Q: What does r2SCAN+rVV10 give for B2 IrSc(110) surface (13.5 Å film)?
A: The surface energy is 2.27 J/m2.

Q: What does r2SCAN+rVV10 give for GaSiSr(11-20) surface (P-6m2) (10.4 Å film)?
A: The surface energy is 1.01 J/m2.

Q: What does r2SCAN meta-GGA give for Zr6AuAg (I4/mmm)?
A: The lattice constant a is 4.544 Å, the lattice constant c is 16.71 Å, the density is 8.200 g/cm³, the mean distance to the nearest neighbour is 3.044 Å and the shortest distance between two atoms is 3.007 Å.

Q: What does HSE06 hybrid DFT give for full-Heusler Pd<sub>2</sub>SnY(110) surface (7.1 Å film)?
A: The computed band gap is 0.00 eV.
Experiment gives bulk Pd2SnY (Fm-3m) a band gap of 0 eV (a metal, no gap).

Q: What does DFT-LDA give for Ir<sub>2</sub>TaTi(110) surface (P4/mmm) (4.1 Å film)?
A: The work function is 4.65 eV.

Q: What does GAM give for Se<sub>As</sub> (site 2 of 3) in Al<sub>2</sub>As<sub>5</sub>Ga<sub>4</sub>P (R3) (1 in 20) (remark: doubtful: it includes the strain energy of another functional's geometry)?
A: The substitution energy is 0.40 eV.

Task: estimate the r2SCAN meta-GGA result for the (110) surface of Hf2RuZn (P4/mmm) (6.8 Å film).
Answer: surface energy 1.97 J/m2

Task: estimate the DFT-LDA result for NiSO4 (Cmcm) (remark: not the ground state).
Answer: largest spin moment on one atom 1.607 μB
In experiments on it, the ordered moment is 2.1 μB (orthorhombic, for Ni, 4.2 K).

Task: estimate the r2SCAN meta-GGA result for Co (R-3m).
Answer: density of states within about 0.4 eV of the Fermi level 0.920 states/eV per atom, spin polarisation near the Fermi level -72.86 % and largest spin moment on one atom 2.007 μB
As measured, Co (phase not stated) has an ordered moment of 1.71 μB (for Co, spin moment, 3d plus 4s, neutron diffraction).

Task: estimate the PET-OMat-S (machine-learned potential) result for Fe<sub>8</sub>Zn (I4/mmm).
Answer: elastic constant C44 89.95 GPa, Poisson's ratio (Hill average) 0.281, longitudinal speed of sound in a polycrystal 4.952 km/s, transverse speed of sound in a polycrystal 2.734 km/s and elastic Debye temperature 399.6 K

Q: What does r2SCAN meta-GGA give for Al<sub>Y</sub><sup>×</sup> in AlInScY (F-43m) (32-atom cell)?
A: The mean outward shift of the defect site's first shell of neighbours is -0.192 Å and the largest shift of a host atom is 0.200 Å.

Q: What does r2SCAN meta-GGA give for a neutral W vacancy (4-fold site) in W2V2S5Te3 (Pm) (24-atom cell, from the pure elements) (remark: doubtful: it includes the strain energy of another functional's geometry)?
A: The formation energy is 3.33 eV.

Q: What does HSE06 hybrid DFT give for Hg<sub>Ag</sub> in AgS<sub>2</sub>Y (P2/m) (1 in 8) (remark: doubtful: it includes the strain energy of another functional's geometry)?
A: The substitution energy is 1.24 eV.

Q: What does optB88-vdW give for Vac<sub>Ca</sub><sup>×</sup> in As<sub>2</sub>CaLaPd<sub>2</sub> (P-3m1) (24-atom cell, from the pure elements) (remark: doubtful: it includes the strain energy of another functional's geometry)?
A: The formation energy is 4.07 eV.

Q: What does PET-OMat-S (machine-learned potential) give for a neutral Sb-on-Te antisite (site 1 of 5) in TlGe3SbTe5 (Cm) (30-atom cell, from the pure elements)?
A: The formation energy is 0.74 eV.

Task: estimate the TM result for Cl substituting for S in BaAu2SnS4 (I222) (1 in 16) (remark: doubtful: it includes the strain energy of another functional's geometry).
Answer: substitution energy 0.41 eV

Q: What does BEEF-vdW give for Li<sub>Ta</sub> (site 2 of 2) in 4Hb-S<sub>2</sub>Ta (P6<sub>3</sub>/mmc) (1 in 12) (remark: doubtful: it includes the strain energy of another functional's geometry)?
A: The substitution energy is 2.43 eV.

Q: What does r2SCAN+D3(BJ) give for P<sub>S</sub> in ordered CdS<sub>0.25</sub>Se<sub>0.75</sub> (Pmm2) (1 in 4)?
A: The substitution energy is 2.57 eV.

Task: estimate the DFT (PBEsol) result for the (100) surface of AuAgIn (P4/nmm) (8.9 Å film).
Answer: work function 4.34 eV

Task: estimate the r2SCAN meta-GGA result for Se substituting for P (site 1 of 4) in In3GaP2As2 (R3m) (1 in 12).
Answer: substitution energy 0.19 eV

Task: estimate the rVV10 result for Ta<sub>Sn</sub> (site 1 of 2) in PtSe<sub>8</sub>Sn<sub>2</sub>Ti (P3m1) (1 in 6) (remark: doubtful).
Answer: substitution energy -1.28 eV

Q: What does HSE06 hybrid DFT give for Sr<sub>Ca</sub> in Ca<sub>2</sub>CuO<sub>3</sub> (Immm) (1 in 10)?
A: The density of states within about 0.4 eV of the Fermi level is 0.097 states/eV per atom.

Task: estimate the DFT (PBEsol) result for FePd<sub>5</sub>(010) surface (Cmmm) (17.2 Å film).
Answer: net magnetic moment 0.81 μB/atom

Q: What does HSE06 hybrid DFT give for Vac<sub>S</sub><sup>×</sup> in Ni<sub>3</sub>S<sub>2</sub>Se<sub>2</sub>Sn (C2) (32-atom cell)?
A: The density of states within about 0.4 eV of the Fermi level is 0.548 states/eV per atom.

Q: What does SG4 give for Vac<sub>Cu</sub><sup>×</sup> (site 3 of 6) in Ag<sub>2</sub>Cu<sub>3</sub>In (P3m1) (48-atom cell)?
A: The density of states within about 0.4 eV of the Fermi level is 0.325 states/eV per atom.

Task: estimate the DFT (PBEsol) result for ordered Si<sub>0.5</sub>Ge<sub>0.5</sub> (P3m1).
Answer: computed widest gap near the Fermi level 0.355 eV and computed gap between filled and empty levels 0.355 eV
Experiment gives Si0.5Ge0.5 (alloy, amorphous) an optical gap of 1.43 eV (film, hydrogenated a-Si,Ge:H, about 50 at.% Ge, magnetron sputtered, Tauc plot).

Task: estimate the DFT (PBEsol) result for AlCu<sub>4</sub>Ga<sub>3</sub>Zr<sub>4</sub> (P-43m).
Answer: highest zone-centre vibration of the computed cell 311.5 cm⁻¹, Poisson's ratio (Hill average) 0.278, longitudinal speed of sound in a polycrystal 5.529 km/s, transverse speed of sound in a polycrystal 3.064 km/s and elastic Debye temperature 392.5 K

Q: What does DFT (PBEsol) give for the (110) surface of Ni2AuCu (P4mm) (7.7 Å film)?
A: The net magnetic moment is 0.27 μB/atom.

Task: estimate the DFT-LDA result for the (100) surface of BaMgCu (P4/nmm) (6.5 Å film) (remark: doubtful: it includes the strain energy of another functional's geometry).
Answer: surface energy 0.75 J/m2

Task: estimate the r2SCAN+D3(BJ)-ATM+SOC result for a neutral N vacancy in ZrNb5N6 (R32) (48-atom cell, from the pure elements) (remark: doubtful: it includes the strain energy of another functional's geometry).
Answer: formation energy 3.26 eV

Q: What does DFT (PBEsol) give for Bi substituting for Sn in BaSrHgSn (F-43m) (1 in 8)?
A: The computed gap between filled and empty levels is 0.000 eV.

Task: estimate the HSE06 hybrid DFT result for zinc-blende BeO(110) surface (10.8 Å film).
Answer: mean distance to the nearest neighbour 1.599 Å, distance between the film's outermost nuclei 9.330 Å and shortest distance between two atoms 1.523 Å